Computed values

Calculations on Pt2Zn2Si in P-3m1 (on the lattice of Pt2Zn2Ge) with DFT-r2SCAN yield a DOS near EF (about ±0.2 eV) of 0.314 states/eV per atom, an isotropically averaged Drude plasma energy of 6.420 eV, an intraband plasma frequency ωp (E ∥ ab) of 6.983 eV, an unscreened plasma frequency along c of 5.110 eV, an orientation-averaged ρλ product of 11.08 10⁻¹⁶ Ω m² and an in-plane ρ0 × λ (⊥ c) of 9.705 10⁻¹⁶ Ω m². Calculations on SSeZr2 in Imma with LAK (remark: doubtful: it includes the strain energy of another functional's geometry) yield a formation enthalpy of -1.4 eV atom⁻¹. With DFT-PBEsol, we obtain for B2CoLa2NiRh4 in I4/mmm a DOS near EF (about ±0.2 eV) of 0.386 states/eV per atom, a spin polarization near the Fermi level of -38.63 %, a Voigt–Reuss–Hill shear modulus of 66.64 GPa, an E_Hill of 177.5 GPa, an elastic stiffness coefficient c11 of 264.4 GPa and an elastic stiffness coefficient c12 of 163.3 GPa. With rVV10, we obtain for HfTiSe2Te2 in P3m1 a lowest ω_opt(Γ) (< 0 if imaginary) of 22.23 1/cm. Calculations on Hf2N6NbZr3 in P3m1 with DFT-PBEsol yield a DOS near EF (about ±0.4 eV) of 0.338 states/eV per atom, a Voigt–Reuss–Hill shear modulus of 159.6 GPa, an E_Hill of 402.9 GPa, an elastic stiffness coefficient c11 of 482.8 GPa, an elastic stiffness coefficient c12 of 162.7 GPa and an elastic stiffness coefficient c13 of 204.2 GPa. Calculations on Pb3SSe3Sn in Cm with PET-MAD-S 1.6 (machine-learned potential) yield a K0 of 39 GPa. Calculations on C4Cd3Mg5 in P-43m with DFT-HSE06 (remark: doubtful: the cell and its end members may not have kept one structure) yield an alloy formation enthalpy from the Fm-3m parent compounds Mg2C and Cd2C of -29.90 meV atom⁻¹. Calculations on GePd4Si in P4/mmm with r2SCAN-L yield a formation enthalpy of -0.5 eV atom⁻¹. Calculations on half-Heusler IrNbSn with DFT (LDA) yield a formation enthalpy of -0.5 eV atom⁻¹. With DFT (LDA), we obtain for AlAs2B in P-4m2 a cell volume per atom of 18 Å³/atom. Calculations on CsI6In2La in R3 with DFT-r2SCAN yield a formation enthalpy of -1.4 eV atom⁻¹. With r2SCAN+D3(BJ)-ATM, we obtain for Br2Fr2I3P in Cm a hole conductivity effective mass (directional harmonic mean) of 1.672 m_e and an alloy formation enthalpy from the I4mm parent compounds Fr2PBr5 and Fr2PI5 of 7.735 meV atom⁻¹. Calculations on Pb3SnTe4 in Pm-3m with r2SCAN+rVV10 (remark: doubtful: it includes the strain energy of another functional's geometry) yield an alloy formation enthalpy from the Fm-3m parent compounds PbTe and SnTe of 5.503 meV atom⁻¹. With DFT-r2SCAN, we obtain for LuN3Zr2 in P-3m1 a lowest ω_opt(Γ) (< 0 if imaginary) of 119.0 1/cm. With MN15, we obtain for Cu4S3Se3Zr2 in Cm (under biaxial strain of -4.5% in the (001) plane, other dimensions fixed) a calculated minimum direct energy gap of 2.689 eV. Calculations on Cd2InO8Sc3 in R-3m with v2-sregTM (remark: doubtful) yield a hole conductivity effective mass (directional harmonic mean) of 1.675 m_e. With DFT-PBEsol, we obtain for Mo2Nb4W3 in P-3m1 a bulk resistivity at room temperature of 5 μΩ·cm. Experiment gives InSe (P-6m2) a band gap of 1.31 eV (4 K, near-band-edge photoluminescence peak). With rev-vdW-DF2, we obtain for ε-InSe in P-6m2 a calculated bandgap of 0.1 eV. With rSCAN, we obtain for SbTiZn2 in I-4m2 (using the ZrZn2Sb cell parameters) a calculated bandgap of 0.0 eV. Calculations on Cu5Ga in Cmmm (under biaxial strain of +2% in the (001) plane, other dimensions fixed) with PET-OMat-S (machine-learned potential) yield a lowest ω_opt(Γ) (< 0 if imaginary) of 117.1 1/cm. Calculations on As4Ca2SrTl2 in C2/m with DFT-r2SCAN (remark: without LO-TO splitting) yield a highest optical phonon frequency at Γ of 203 1/cm. With DFT-r2SCAN, we obtain for Al2AsIn2P3 in P-4m2 a crystallographic density Dx of 3.974 g/cm3, an average distance from each atom to its closest neighbor of 2.457 Å, an a-axis length of 4.052 Å, a c lattice constant of 11.49 Å and an average of the 4 shortest interatomic distances from the P site of 2.492 Å. Calculations on O7Sb4 in P-1 with MACE-MPA-0+D3(BJ) (machine-learned potential) yield a K0 of 59 GPa. When Si0.5Ge0.5 (diamond-type random alloy, Fd-3m) is measured, the highest zone-centre phonon is 490 cm⁻¹ (film, 300 K, Raman scattering). Calculations on GeSi in P-6m2 with GFN1-xTB (tight binding) (remark: without LO-TO splitting) yield a highest optical phonon frequency at Γ of 371 1/cm. With DFT-PBEsol, we obtain for BaGa4Zn3 in P4/mmm a lowest ω_opt(Γ) (< 0 if imaginary) of 31.06 1/cm, a phonon-limited basal-plane resistivity at 300 K of 19.20 μΩ·cm, a ρph(300 K) along c of 62.75 μΩ·cm, a λ of 0.652 and an electronic mean free path ℓ at 300 K of 6.200 nm. Calculations on cubic perovskite O3SiSr (+3% uniaxial strain parallel to [110]) with TM yield an energy difference ΔE with respect to the unstrained lattice of 10.32 meV atom⁻¹ and a σ_uniaxial (tensile > 0) of 10.93 GPa. With rVV10, we obtain for SSeSi in Ima2 (remark: doubtful: it relaxed to a cell whose proportions differ from the given one's by over 8%) a cell volume per atom of 27 Å³/atom. With DFT-r2SCAN, we obtain for InAlP2 in R3m a lowest ω_opt(Γ) (< 0 if imaginary) of 49.19 1/cm. With r2SCAN+SOC, we obtain for BaRh2Sn in R-3m (-1.5% uniaxial strain parallel to [0001]) a cell volume per atom of 25 Å³/atom. Calculations on AsBa4Bi2SbZn2 in Cm with PET-OMAD-S (machine-learned potential) yield a formation enthalpy of -0.8 eV atom⁻¹. Calculations on V2Ni2PtPd in Pmm2 (-0.5% biaxial strain in the (100) plane) with CHGNet 0.3.0 (machine-learned potential) yield a lowest ω_opt(Γ) (< 0 if imaginary) of 35.08 1/cm. Experiment gives GeMgO3 (Pbca) an optical gap of 5.68 eV (polycrystal, 295 K, diffuse reflectance). Calculations on GeMgO3 in R32 with DFT (LDA) yield a calculated minimum direct energy gap of 3.357 eV.